* Cs3Zn4Sb5O18 [P321], compare: mixture: PBEsol against the same mixture formation energy with respect to competing phases (PBEsol) 14 meV/atom
* ScMnNi4 [Cmmm]: r²SCAN ΔEf -0.3 eV per atom
* Y2Ti2O5S2 [I4/mmm]: HSE06 calculated band gap Eg 2.0 eV [measured: band gap 1.9 eV (Ruddlesden-Popper type layered perovskite, tetragonal, powder, UV-vis diffuse reflectance spectroscopy)]
* Li2VS2 [P-3m1]: r²SCAN magnetization M 0.0 Bohr magnetons per atom
* CuVO4 [C2/c]: r²SCAN density 3.31 g/cm3, energy above the lowest-energy combination of other phases 129 meV/atom, cohesive energy (E_coh) 4.92 eV per atom
* CuBeN [I4/mmm]: HSE06 ΔEf -0.3 eV per atom
* KBaTe4 [P4/nbm]: r²SCAN volume 39 Å3/atom
* KFeO2 [I-42d]: r2SCAN linear response, Monte Carlo T_N (linear response) 985 K [measured: KFeO2 (Pbca): Néel temperature 983 K]